First-principles data

According to PBE+D4, a sheet of BiSbSeTe2 (R3m) (2 layers) has a computed Eg (direct) of 0.487 eV.

Experiment gives Ta2O5 (Amm2) a band gap of 4.0 eV (powder, diffuse reflectance). According to PBE0@PBE, orthorhombic Ta2O5 (Cmmm) has a computed Eg (direct) of 5.207 eV.

Measurements on MgF2 (P42/mnm) find a band gap of 12.0 eV. According to PBE, rutile MgF2 (P42/mnm) has a computed Eg (direct) of 7.053 eV.

At the r2SCAN level, orthorhombic ordered In0.6Ga0.4As(1 0 0) (Imm2) (6.3-Å-thick slab) shows a computed Eg (direct) of 0.910 eV.

Experimentally, C (Fd-3m) has a smallest direct gap of 7.3 eV (diamond). At the HSE06@PBE level, diamond (C) shows a computed Eg (direct) of 6.951 eV.

According to PBE, rhombohedral YAlO3 (R-3c) has a computed Eg (direct) of 5.083 eV.

At the PBE0@PBE level, orthorhombic Si2N2O(0 1 0) (Cmc21) (5.5-Å-thick slab) shows a computed Eg (direct) of 4.976 eV.

At the HSE06 level, gamma-SnF2(0 0 1) (8.2-Å-thick slab) shows a computed Eg (direct) of 5.290 eV.